compound	space group	case	theory	remark	result	measured
Ce3In	Pm-3m, #221	+1.5% biaxial strain in the (110) plane	PBEsol	-	V/N 26.5 Å³/atom	-
WPtS2Se2	C2/m, #12	-	LDA	doubtful: it includes the strain energy of another functional's geometry	formation energy from the elements -0.32 eV per atom	-
h-BN	P63/mmc	-	rev-vdW-DF2	doubtful	hole effective mass m_h* harmonically averaged over directions 0.985 m₀	-
WMn3Zn4	P4/mmm, #123	-	MACE-MPA-0 (machine-learned potential)	-	formation energy from the elements 0.16 eV per atom	-
cadmium selenide	F-43m, #216	on the lattice of CdS	GW (G0W0 from PBEsol)	-	calculated band gap 1.54 eV	unstrained CdSe (zincblende, F-43m): band gap 1.7 eV (300 K)
NiCu3	Cmmm, #65	+2.4% biaxial strain in the (100) plane	PBEsol	-	longest center-to-vertex distance in the Cu coordination polyhedron 2.573 Å; strain perpendicular to the (100) plane -1.827 %	-
AuCu3Sn4	C2, #5	-	r2SCAN	-	V/N 19.7 Å³/atom	-
Sn3HfO8	R-3, #148	-	PBE	-	formation energy from the elements -2.01 eV per atom	-
ZrTiO4	I-4m2	+1% uniaxial strain along [110]	PBE0	-	calculated min. direct gap 4.686 eV	unstrained ZrTiO4 (alloy, Pbcn): band gap 3.65 eV (diffuse reflectance at room temperature)
Ta2VC3	P-3m1, #164	-2.4% uniaxial strain along [0001]	PBE	-	lattice parameter a 3.135 Å; lattice constant c 7.346 Å; theoretical density 11.92 g/cm^3; average nearest-neighbor distance 2.170 Å; min. Ta–1NN distance 2.189 Å; longest center-to-vertex distance in the Ta coordination polyhedron 2.233 Å	-
In2Ga2AlAs5	R3m, #160	-1% uniaxial strain along [1-100]	PBE	-	ΔE vs. the undeformed cell 0.695 meV per atom; longitudinal stress in uniaxial tension (+) or compression (−) -0.830 GPa	-
Cs2BrI	P4/mmm	-	MACE-MPA-0 (machine-learned potential)	-	lowest ω_opt(Γ) (< 0 if imaginary) 31.28 cm-1	-
Cd2SSe	P3m1	+0.5% uniaxial strain along [0001]	revPBE	-	calculated band gap 0.92 eV	-
Si4GeSn3	P2, #3	+1% uniaxial strain along [010]	PET-MAD-S 1.6 (machine-learned potential)	-	V/N 25.7 Å³/atom	-
niobium pentoxide	C2/m, #12	-	PBE	without LO-TO splitting	top zone-centre optical mode 930 cm-1	Nb2O5 (H, P2/m): highest zone-centre phonon 995 cm⁻¹ (298 K)
NbWSe3Te	P3m1, #156	-	LAK	-	near-Fermi-level density of states (DOS, window half-width ≈ 0.2 eV) 0.504 states/eV per atom	-
Si2GeSn	P3m1, #156	-3% uniaxial strain along [11-20]	GFN1-xTB (tight binding)	-	ΔE vs. the undeformed cell 6.234 meV per atom; longitudinal stress in uniaxial tension (+) or compression (−) -2.564 GPa	-
NaTl	Fd-3m	-	PBEsol	-	near-Fermi-level density of states (DOS, window half-width ≈ 0.2 eV) 0.405 states/eV per atom; mean carrier speed at the Fermi energy 6.659 10⁵ m/s	-
GaAlSb2	P-4m2	+3% uniaxial strain along [110], other dimensions held	HSE06	-	calculated band gap 0.68 eV	-
Pb2HfTiO6	P4mm, #99	-0.75% biaxial strain in the (100) plane	PBEsol+U	-	hole effective mass m_h* harmonically averaged over directions 0.524 m₀; ΔE vs. the undeformed cell 1.075 meV per atom; average in-plane normal stress (+ tensile, − compressive) -1.763 GPa	-
rutile titanium dioxide	P4_2/mnm, #136	+3% biaxial strain in the (001) plane	PBEsol	doubtful	conduction-band effective mass 0.81 m₀	unstrained TiO2 (anatase, I41/amd): electron mass 1 m_e (approximate)
MgZn2O3	Cm, #8	Cm order with 39% unlike pairs	rigid-ion Morse (force field)	-	energy relative to the Cm ordering with 50% unlike pairs 0.498 meV per atom	-
SnGe	P6_3mc, #186	-	PBE0	-	calculated min. direct gap 0.275 eV	-
LiGe2N3	Cmc21	-	LDA	-	formation energy from the elements -0.75 eV per atom	-
manganese monosilicide	P6_3/mmc, #194	started as NiAs type	r2SCAN	-	near-Fermi-level density of states (DOS, window half-width ≈ 0.2 eV) 0.581 states/eV per atom; mean carrier speed at the Fermi energy 4.022 10⁵ m/s; degree of spin polarisation around E_F -21.90 %; largest local spin magnetic moment μ_spin 2.226 μ_B	MnSi (B20, P213): ordered moment 0.4 μB (for Mn, approximate, low-temperature helical phase)
α-lithium aluminum hexahydride	-	+1% uniaxial strain along [0001]	AM05	-	hole effective mass m_h* harmonically averaged over directions 0.968 m₀	-
Ba2CoMoO6	Fm-3m, #225	at 10 GPa	HSE03	-	magnetic moment per atom 0.30 Bohr magnetons per atom	-
ε-indium monoselenide	-	-	LDA	-	calculated band gap 0.17 eV	band gap 1.31 eV (4 K, near-band-edge photoluminescence peak)
Mo2SSe3	-	two-dimensional crystal, +0.75% biaxial strain in its plane	HSE06@PBE	doubtful	electron affinity (EA) 3.34 eV	-
Rb2NaScF6	Fm-3m	-	LDA	-	formation energy from the elements -3.70 eV per atom	-
MgMnZnN3	Cc, #9	spins alternating (001) planes	PBE	-	magnetic moment per atom 0.00 Bohr magnetons per atom	-
Al7As4Sb3	R3m	-1.5% biaxial strain in the (0001) plane	PBE	-	strain perpendicular to the (0001) plane 0.764 %	-